La2YGa3N6 (C2) by LAK (remark: doubtful: it includes the strain energy of another functional's geometry) => energy relative to the composition-weighted average of LaGaN$_2$ and YGaN$_2$ in their P3121 forms 3.935 meV per atom
Si3CN4 (Pm) by HSE => mean C–neighbor distance (4 nearest neighbors) 1.648 Å, mean Si–neighbor distance (4 nearest neighbors) 1.836 Å
chromium rhodium telluride CrRh$_2$Te$_4$ (C2/m), (110) facet, 11.3 Å slab by HISS => largest atomic spin magnetic moment 3.751 μB
Sn$_5$S$_6$Se$_4$ (Cm), phosphorus-on-selenium substitution (PSe) (site 3 of 4), 1 of 8 replaced by LDA (remark: doubtful) => theoretical largest E$_g$ near the Fermi energy 0.369 eV [measured: undoped SnS1.2Se0.8 (alloy, P-3m1): band gap = 1.71 eV (300 K, piezoreflectance)]
BaCaCuBiO5 (P4mm), neutral Ca vacancy, 36-atom cell by r2SCAN+rVV10 => density of states within about 0.4 eV of the Fermi energy 0.164 states/eV per atom
Mg$_2$Zr$_4$CN (P-3m1), neutral magnesium interstitial (Mg$_{\mathrm{i}}$), 32-atom simulation cell by TM => density of states within about 0.4 eV of the Fermi energy 0.618 states/eV per atom
Ca$_2$SCl$_2$ (R-3m), atomically thin sheet, 1 layer thick by HSE06+D3 => theoretical bandgap 4.94 eV
Sc-Rh-Pd compound Sc$_2$RhPd (P4/mmm), (110) facet, 4.5 Å slab by GGA-PBEsol => E$_{surf}$ 1.43 J m⁻²
CaAgAs (P-62m) by r²SCAN => formation energy per atom -0.90 eV atom⁻¹
LiNbO3-type ZnSnO$_3$, sodium-on-tin substitution (NaSn), Na doping level: 25% by HISS (remark: doubtful: the cell isn't fully relaxed) => theoretical largest E$_g$ near the Fermi energy 1.468 eV, theoretical HOMO-LUMO energy gap ΔE$_{HL}$ 0.000 eV, cell spin magnetic moment 3 μB, largest atomic spin magnetic moment 0.629 μB [measured: undoped ZnSnO3 (R3c): band gap = 3.4 eV]
Hg$_3$SSe$_2$ (Cmc2$_1$) by r²SCAN => lattice parameter a 12.94 Å, b 7.462 Å, unit-cell parameter c 7.049 Å
CoPdNiSi6 (P3m1), neutral Pd-on-Ni antisite, 36-atom cell, from the pure elements by vdW-DF2 (remark: doubtful: it includes the strain energy of another functional's geometry) => formation enthalpy 1.64 eV
Sc$_6$Se$_2$S$_3$ (C2/m) by r2SCAN+SOC => density of states within about 0.4 eV of the Fermi energy 0.518 states/eV per atom
yttrium iron platinum germanide Y$_2$FePt$_3$Ge$_4$ (P-4m2), neutral yttrium-on-platinum antisite (YPt) (4-fold site), 30-atom simulation cell by GAM (remark: doubtful) => cell spin magnetic moment 6.803 μB
vanadium cobalt silicide VCo$_2$Si$_3$ (R3m), iridium-on-cobalt substitution (Ir$_{\mathrm{Co}}$) (next to 5 Si and 3 V), 1 of 8 replaced by HSE => energy of substitution -0.66 eV
HfTi2Al2 (P4/mbm) by GGA-PBEsol => lowest zone-centre optic mode frequency (negative when imaginary) 71.93 cm-1
Ca-Pd-Ag compound Ca$_2$Pd$_3$Ag (R-3m) by vdW-DF2 => density of states within about 0.4 eV of the Fermi energy 0.400 states/eV per atom
Ga$_2$Al$_2$NP$_3$ (R3m), neutral missing phosphorus atom (VP) (next to 3 Al and 1 Ga), vs. pure elements, 32 atoms/cell by r²SCAN => formation enthalpy 3.76 eV
NiCo2O4 (Imma), Mn substituting for Co (6-fold site), 1 in 8 by HSE (remark: doubtful: the run may have ended in a false, metastable or unconverged electronic or spin state) => density of states within about 0.4 eV of the Fermi energy 0.103 states/eV per atom, electron spin polarization in an energy window around E$_F$ 99.96 %
Pt-Ag-Bi compound PtAgBi$_2$ (P-3m1) by LDA (remark: doubtful: it includes the strain energy of another functional's geometry) => formation energy per atom -0.13 eV atom⁻¹
Au-Al compound AuAl (Pnma), (010) facet, 7.0 Å slab by PET-OMAD-S (machine-learned potential) => E$_{surf}$ 1.23 J m⁻²
Fe-Co-Pt-Ni compound FeCo$_2$Pt$_3$Ni$_2$ (P4mm), (110) facet, 9.4 Å slab by SOGGA => density of states within about 0.2 eV of the Fermi energy 1.305 states/eV per atom, electron spin polarization in an energy window around E$_F$ -62.40 %, largest atomic spin magnetic moment 3.016 μB
magnesium cadmium zinc oxide Mg$_6$CdZnO$_8$ (Cmmm), neutral missing oxygen atom (VO) (next to 2 Cd, 2 Mg and 2 Zn), 32-atom simulation cell by r²SCAN => theoretical largest E$_g$ near the Fermi energy 1.824 eV, theoretical HOMO-LUMO energy gap ΔE$_{HL}$ 1.824 eV
Ti-Nb-W-Al compound TiNbWAl$_9$ (Cm), neutral missing aluminum atom (VAl) (next to 8 Al, 1 Nb and 3 Ti), 36-atom simulation cell by HSE03+SOC => density of states within about 0.4 eV of the Fermi energy 0.265 states/eV per atom